Experiment gives AlN (F-43m) a smallest direct gap of 5.93 eV (film, spectroscopic ellipsometry). cubic AlN (space group F-43m, cubic) was studied in HSE06@PBE, where its calculated lowest direct band-gap energy E_dir equals 5.508 eV.
GaIn2P3 (100) (space group Imm2, orthorhombic) (6.0 Å film) was studied in PET-OMAD-S (machine-learned potential), where its surface energy equals 0.76 J m-2.
Within LDA, Al2Ni (001) (space group Immm, orthorhombic) (4.0 Å film) (remark: doubtful: it includes the strain energy of another functional's geometry) is found to have a surface energy of 1.91 J m-2.
Within LAK, Bi substituting for As in Ag3AsS4 (space group P-43m, cubic) (1 in 4) (remark: doubtful) is found to have a DOS within ~0.4 eV of EF of 0.276 states/eV per atom.
Within PBE+D4, a sheet of β-InSe (space group P63/mmc) (1 layer) is found to have a cleavage energy of 0.31 J m-2.
Within PBE, HfN2Zr (space group P4/mmm, tetragonal) is found to have a θD from elastic constants of 556.6 K.
Mo substituting for Hf (next to 2 C and 4 N) in TiHf2C2N (space group I4mm) (1 in 10) was studied in SCAN, where its DOS within ~0.4 eV of EF equals 0.196 states/eV per atom.
Within r2SCAN, LiSbTe2 (10-10) (space group P-3m1, trigonal) (7.4 Å film) is found to have an electron affinity of 4.02 eV.
A (101) film of ZnGa2S4 (about 9 Å thick (on the ordered crystal's own axes), with O for the outermost S) was studied in PBE, where its IP equals 6.48 eV.
S substituting for C (next to 3 Nb and 3 Ti) in Al2C2NbTi3 (space group P3m1, trigonal) (1 in 8) was studied in r2SCAN+SOC (remark: doubtful: it includes the strain energy of another functional's geometry), where its substitution energy equals 0.73 eV.
Y2Hf2Zr3Ti (space group Fmm2) was studied in PBE, where its mean Ti–neighbor distance (12 nearest neighbors) equals 3.236 Å.
Within PBEsol, Al2NP (11-20) (space group R3m, rhombohedral) (8.6 Å film) is found to have an IP of 4.99 eV.
Experiment gives the (111) surface of Pd (Fm-3m) a work function of 5.68 eV (single crystal, (111) face, photoelectron threshold yield in ultrahigh vacuum). fcc Pd (111) (4.6 Å film) was studied in PBE, where its workfunction equals 5.22 eV.
Within PBEsol, the (11-20) surface of MgZnO2 (space group P3m1) (9.9 Å film) is found to have an IP of 5.86 eV.
FePtSi2 (001) (space group P2_1, monoclinic) (4.7 Å film) was studied in PBE (remark: doubtful: it includes the strain energy of another functional's geometry), where its surface energy equals 1.01 J m-2.
Within PBE, FeLaSi (100) (space group P4/nmm, tetragonal) (16.2 Å film) (remark: doubtful) is found to have a DOS within ~0.2 eV of EF of 1.118 states/eV per atom.
Within PBEsol, Al5Ni2 (100) (space group C2/m, monoclinic) (13.3 Å film) is found to have a workfunction of 4.05 eV.
Within PBE, a neutral F interstitial in rutile SnO2 (space group P42/mnm) (24-atom cell) is found to have a total magnetization of the cell of 1 μB and a largest on-site spin moment of 0.279 μB.
Within HSE06@PBE, neutral antisite Ga on the In sublattice (site 1 of 2) in AlGaIn2O6 (space group Cm, monoclinic) (30-atom cell) is found to have a calculated maximum gap around the Fermi energy of 3.687 eV and a calculated gap between the highest occupied and lowest unoccupied levels of 3.687 eV.
In the lab, In2O3 (Ia-3) shows an ionisation energy of 8.15 eV. Within TPSS, corundum-type In2O3 (0001) (space group R-3c, rhombohedral) (9.7 Å film) is found to have an IP of 6.26 eV.
The (100) surface of tetragonal BaFe2As2 (space group I4/mmm) (3.9 Å film) was studied in PBEsol (remark: doubtful), where its mean nearest-neighbour distance equals 2.443 Å, its distance between the top and bottom atomic planes of the slab equals 3.422 Å and its minimum nearest-neighbour distance equals 2.239 Å.
When ZrO2 (phase not stated) is measured, the electron affinity is 2.07 eV. The (001) surface of anatase-type ZrO2 (space group I41/amd) (10.8 Å film) was studied in HSE06@PBE, where its electron affinity equals 2.06 eV.
The (11-20) surface of HgZnSSe (space group R3m) (4.1 Å film) was studied in LDA, where its IP equals 5.79 eV.
The (100) surface of ZrTiSi2 (space group Pmn21) (3.7 Å film) was studied in PBEsol, where its workfunction equals 4.07 eV.
Within PBEsol, Bi substituting for Nb (next to 2 C and 4 N) in Nb2WCN2 (space group Amm2) (1 in 10) is found to have an a-axis length of 2.883 Å, a lattice parameter b of 2.952 Å, a c-axis lattice parameter of 15.34 Å, a mean dopant–neighbour distance over the 6 closest atoms of 2.432 Å and a relative variation of the volume per atom of 2.646 %.
Al2Co (space group P-3m1, trigonal) was studied in PBEsol, where its magnetic moment per atom equals 0.16 Bohr magnetons per atom.
beta-N4Si3 (0001) (7.3 Å film) was studied in PBE, where its mean nearest-neighbour distance equals 1.686 Å, its distance between the top and bottom atomic planes of the slab equals 6.419 Å and its minimum nearest-neighbour distance equals 1.611 Å.
Cd8SeSTe6 (space group Cm) was studied in PET-OMAD-S (machine-learned potential), where its enthalpy of formation equals -0.42 eV per atom.
Within PBE, Ag2Li3Mg3 (space group Amm2, orthorhombic) is found to have a DOS within ~0.4 eV of EF of 0.344 states/eV per atom.
Within PET-OMat-S (machine-learned potential), the (010) surface of Sr3As4 (space group Fdd2) (8.9 Å film) is found to have a surface energy of 0.44 J m-2.
Within r2SCAN, In substituting for Cd in NaCdP (space group P63mc) (1 in 8) (remark: doubtful: the moment doesn't fit the electron count, so bands are partly filled on this k-mesh) is found to have a calculated gap between the highest occupied and lowest unoccupied levels of 0.000 eV.
S4SnTi (110) (space group Imma, orthorhombic) (5.1 Å film) was studied in r2SCAN, where its IP equals 6.30 eV.